[LDA] Ca2LaRuO6 in P-1 (remark: not the ground state): magnetization M = 0.30 μ_B/atom
[r2SCAN] Rb4IrO4 in C2/m: magnetization M = 0.33 μ_B/atom
[HSE06] BaIrSiO6 in P312, +2% [11-20] uniaxial strain, lateral dimensions fixed: magnetization M = 0.33 μ_B/atom
[rVV10] Fe2Pd7 in Fmmm: magnetization M = 0.96 μ_B/atom
[LDA] HfTiMoCo in P4mm, using the HfTiMoPt cell parameters: magnetization M = 0.00 μ_B/atom
[BLYP] Nb2Mn3Ge in R-3m: magnetization M = 0.53 μ_B/atom
[TM] L12-ordered Fe3Pt, (110)-plane biaxial strain: -1.2%: magnetization M = 2.16 μ_B/atom; vs lab value: unstrained Fe3Pt (Cu3Au (L1_2) type, ordered, Pm-3m): saturation moment per atom 2.2 μB (extrapolated to 0 K, magnetization)
[vdW-DF-cx+U] EuSn2 in P-3m1: magnetization M = 2.34 μ_B/atom
[PBEsol+SOC] Na2RuClBr5 in I4mm: magnetization M = 0.22 μ_B/atom
[LAK] Y3TiO in Pm-3m: magnetization M = 0.67 μ_B/atom
[PBEsol+SOC] Heusler TaCo2Al, uniaxial [110] strain of -0.75%: magnetization M = 0.48 μ_B/atom; vs lab value: unstrained TaCo2Al (L2_1, Fm-3m): saturation moment per atom 0.375 μB
[PBEsol] ErMnNi4 in F-43m: magnetization M = 1.39 μ_B/atom
[r2SCAN] Co2AgAl2 in C2/m: magnetization M = 0.72 μ_B/atom
[sX-LDA] NaMoCl6 in R-3, +2% uniaxial strain along [0001]: magnetization M = 0.12 μ_B/atom
[PBEsol] TiPdCoGa in F-43m: magnetization M = 0.13 μ_B/atom
[TASK] CoPdAg2In in P3m1, (0001)-plane biaxial strain: +1.6%: magnetization M = 0.45 μ_B/atom
[r2SCAN+rVV10] MnPd2O6 in P-31m: magnetization M = 0.33 μ_B/atom
[r2SCAN+D3(BJ)] Li2RuCl6 in R-3: magnetization M = 0.22 μ_B/atom
[r2SCAN+rVV10] NiCo2Pt in P4/mmm: magnetization M = 1.27 μ_B/atom
[LDA+U] cubic perovskite strontium ferrate(IV) in Pm-3m, uniaxial [001] strain of +1.5%: magnetization M = 0.83 μ_B/atom; vs lab value: unstrained SrFeO3 (Pm-3m): saturation moment per atom 0.7 μB (in a saturating field, 4 K, pulsed-field magnetization along [111])
[PBEsol] MAX-phase Mn2GaC: magnetization M = 0.81 μ_B/atom
[WC] CaMo2O4 in I41/amd: magnetization M = 0.00 μ_B/atom
[rMS-RPBEl] C15 NdIr2: magnetization M = 1.00 μ_B/atom; vs lab value: saturation moment per atom 0.533 μB (MgCu2 type, 0 K)
[LDA] L21 MnCo2Al, (001)-plane biaxial strain: -0.8%: magnetization M = 1.00 μ_B/atom; vs lab value: unstrained MnCo2Al (L2_1 Heusler, Fm-3m): saturation moment per atom 1.01 μB
[PBEsol] stannite Ag2CoSnS4, (100)-plane biaxial strain: -0.8%: magnetization M = 0.00 μ_B/atom
[PBEsol] CsAuMnTe2 in Cmme, on the lattice of CsAuHgTe2: magnetization M = 1.00 μ_B/atom
[PBEsol+SOC] VZn3 in Fmmm: magnetization M = 0.55 μ_B/atom
[HSE06] Co8N in Fm-3m, applied [001]–[110] shear of +4.5% (remark: doubtful: the cells may be in different spin or electronic states, so their differences needn't come from the stated change): magnetization M = 1.66 μ_B/atom
[WC] MnFe2Al3 in P4/mmm: magnetization M = 0.52 μ_B/atom
[HSE06] LaFeF6 in Fm-3m, (110)-plane biaxial strain: +1.6%: magnetization M = 0.62 μ_B/atom
[PBEsol] Zr2CuPdAl2 in C2/m (remark: doubtful: two programs disagree under PBEsol): magnetization M = 0.14 μ_B/atom
[PBEsol+SOC] Cd2MnS3 in P63mc, +3% biaxial strain in the (11-20) plane (remark: not the ground state): magnetization M = 0.83 μ_B/atom